With LDA (VWN), we obtain for monoclinic HfNb2C3 in C2/m (C2/m-type order, 39% pairs of dissimilar atoms) a calculated bandgap of 0.00 eV.
Calculations on rhombohedral BiSbSe2Te in R3m with PBE+D3(BJ) yield a Hill-averaged shear modulus GH of 25.36 GPa, a Young's modulus E in the Hill approximation of 62.95 GPa, a C11 of 86.89 GPa, a C12 of 22.18 GPa, a C13 of 26.80 GPa and a C33 of 49.57 GPa.
With DFT-PBE, we obtain for KVTe2 in R3m (remark: doubtful: it includes the strain energy of another functional's geometry) an E_form of -0.56 eV per atom.
With DFT-HSE06, we obtain for a 2D sheet of ordered SnS1.5Se0.5 (uniaxial ε = +1.5% along the shortest lattice translation) a calculated min. direct gap of 1.801 eV.
Calculations on Ta2Nb2AsP3 in Cm (+1.2% biaxial strain in the (010) plane) with optB88-vdW yield a strain-induced change in total energy of 4.515 meV/atom and a ⟨σ∥⟩ (tension positive) of 3.586 GPa.
With DFT (LDA), we obtain for a 2D sheet of GeSb2S4 (remark: doubtful) an electron work function of 6.19 eV.
Calculations on SnSiO4 in P21 with SevenNet-0 (machine-learned potential) yield an E_form of -2.08 eV per atom.
Calculations on tetragonal Pb3Hf2SnO9 in P4mm with DFT-PBEsol yield a harmonic mean of the directional hole effective masses of 0.725 m_e.
Calculations on alpha-quartz SiO2 with DFT-PBE yield a calculated min. direct gap of 5.990 eV. Experiment gives SiO2 (P42/mnm) an optical gap of 8.75 eV (single crystal, 290 K, optical absorption threshold).
With PBEsol0, we obtain for rhombohedral Tl3SbTe3 in R3m a calculated bandgap of 1.53 eV.
With vdW-DF-C09, we obtain for rhombohedral Fe3In2 in R-3m (ε_biax = +0.5% in the (0001) plane) a calculated bandgap of 0.00 eV.
With PBE+D3(BJ), we obtain for rhombohedral Bi3SbTe6 in R3m (ε_biax = -0.8% in the (0001) plane) a cell volume per atom of 32.8 Å3/atom.
Calculations on a sheet of TaSe2 with vdW-DF2 yield a frequency of the lowest Γ-point optical mode (negative values denote imaginary frequencies) of 114.8 cm-1.
With DFT-PBE, we obtain for tetragonal CdO in P42/mnm a cell volume per atom of 17.9 Å3/atom. Experimentally, CdO (Fm-3m) has a volume of 12.94 Å³/atom (diffraction).
With PW91, we obtain for orthorhombic W2MoO9 in Cmmm a cell volume per atom of 15.3 Å3/atom.
With PET-MAD-S 1.6 (machine-learned potential), we obtain for rock-salt SnTe an E_form of -0.28 eV per atom. In the lab, it shows a formation enthalpy of -61.3 kJ/mol (298 K).
With DFT-PBEsol, we obtain for trigonal ordered Ga0.5Al0.5N in P3m1 (ε_biax = +1% in the (0001) plane) a harmonic mean of the directional hole effective masses of 0.726 m_e, a strain-induced change in total energy of 2.870 meV/atom and a ⟨σ∥⟩ (tension positive) of 4.277 GPa.
Calculations on ZrSn3S8 in R-3m with DFT-PBEsol yield a harmonic mean of the directional hole effective masses of 0.856 m_e.
With DFT-PBE, we obtain for monoclinic ordered GeS0.75Se1.25 in C2 (ε_biax = -1% in the (001) plane) a maximum first-shell Ge–neighbour separation r_max of 2.393 Å and a strain along the (001) plane normal of 0.253 %.
Calculations on cubic ZnMn2Se4 in Fd-3m (+1.5% axial strain in the [001] direction) with DFT-PBE yield a near-Fermi-level density of states (DOS, window half-width ≈ 0.4 eV) of 0.518 states/eV per atom, a spin polarization near the Fermi level of 29.48 % and a largest atomic spin magnetic moment of 3.628 μB.
With MACE-MPA-0 (machine-learned potential), we obtain for trigonal Sc3YIn2Ga3As9 in P31m a K0 of 72 GPa.
With PBE+D3(BJ), we obtain for MoSSe in P63mc (+1.6% biaxial strain in the (0001) plane) a cell volume per atom of 18.9 Å3/atom.
Calculations on trigonal HfTaC in P3m1 (in the unit cell of TiTaC) with DFT-PBE yield a calculated bandgap of 0.00 eV.
With DFT-PBE, we obtain for monoclinic InAl2N3 in Cm (ε_biax = +1.2% in the (010) plane) a cell volume per atom of 12.5 Å3/atom.